Computed values

Q: What does vdW-DF-cx give for CuO4Sn3 (No. 99) ((001) in-plane biaxial strain of +2%)?
A: The DOS within ~0.2 eV of E_F is 0.251 states/eV per atom, the strain energy per atom is 7.564 meV/atom and the average in-plane stress (tensile positive) is 3.541 GPa.

Task: estimate the HSE06@PBE result for Br2ClNa (No. 123).
Answer: calculated direct gap E_g,dir 2.437 eV

Q: What does r²SCAN+rVV10 give for HfPtS2Se2 (No. 6) (-3% strain applied along the [010] axis)?
A: The min. optical phonon freq. at Γ (imag. as negative) is 71.90 cm^-1.

Q: What does DFT (PBE) give for wurtzite InN ((0001) in-plane biaxial strain of +1.5%)?
A: The strain energy per atom is 4.895 meV/atom and the average in-plane stress (tensile positive) is 3.354 GPa.

Q: What does DFT (PBE) give for CrCu2S4Sn (No. 121)?
A: The min. optical phonon freq. at Γ (imag. as negative) is 56.05 cm^-1.

Q: What does DFT (PBE) give for CuN4Sc2Si (No. 187)?
A: The unit-cell parameter a is 3.387 Å, the lattice parameter c is 9.477 Å, the mass per unit volume is 4.190 g cm⁻³ and the average nearest-neighbor distance is 1.958 Å.

Task: estimate the HSE06@PBE result for alpha-GaO4P ((0001) in-plane biaxial strain of -1%).
Answer: calculated band gap E_g 6.35 eV
In experiments on unstrained GaO4P (P3121), the band gap is 7.1 eV.

Q: What does DFT-LDA give for CoPbH3 (Cmcm) (+2.4% biaxial strain in the (010) plane)?
A: The cell volume per atom is 10.8 Å3/atom.

Task: estimate the r2SCAN meta-GGA result for trigonal Se.
Answer: min. optical phonon freq. at Γ (imag. as negative) 92.37 cm^-1

Task: estimate the DFT (PBE) result for CdHgSeTe (No. 25).
Answer: min. optical phonon freq. at Γ (imag. as negative) 24.43 cm^-1

Task: estimate the DFT (PBE) result for AlHf (No. 123).
Answer: DOS within ~0.4 eV of E_F 0.704 states/eV per atom

Task: estimate the MACE-MPA-0 (machine-learned potential) result for Ba2O6SnTa (No. 123).
Answer: bulk modulus 99 GPa

Task: estimate the r2SCAN meta-GGA result for NbNi2Zr (No. 6).
Answer: formation enthalpy -0.27 eV per atom

Q: What does EAM (force field) give for Fe2CoNi (Pmmm) (+3% biaxial strain in the (100) plane, other dimensions held)?
A: The strain energy per atom is 19.76 meV/atom and the average in-plane stress (tensile positive) is 8.654 GPa.

Q: What does rVV10 give for FeTe4Ti (No. 10) ((100) plane strained biaxially by -3%, remaining dimensions unchanged)?
A: The average nearest-neighbor distance is 2.657 Å, the shortest Fe nearest-neighbour distance is 2.617 Å and the longest center-to-vertex distance in the Fe coordination polyhedron is 2.684 Å.

Task: estimate the r2SCAN meta-GGA result for CGeV2 (No. 194).
Answer: mass per unit volume 6.590 g cm⁻³, average nearest-neighbor distance 2.178 Å, unit-cell parameter a 3.005 Å, lattice parameter c 12.02 Å and average V-site bond length (3 nearest neighbors) 2.038 Å
Experimentally, it has a density of 6.49 g/cm³ (theoretical density from lattice parameters) and a = 3.003, c = 12.256 Å (powder XRD).